Calculated properties

- cubic KO3Ta: DFT (PBEsol) atomic volume 12.7 Å³/atom; vs experimental value: volume = 12.69 Å³/atom (298 K, diffraction)
- B4V [C2/m, No. 12]: DFT (r2SCAN) atomic volume 7.8 Å³/atom
- Mn2Fe2PdPt [P2/m]: DFT (r2SCAN) (remark: not the ground state) atomic volume 14.1 Å³/atom
- Pb6Se4S [C2]: hybrid DFT (HSE06) atomic volume 30.0 Å³/atom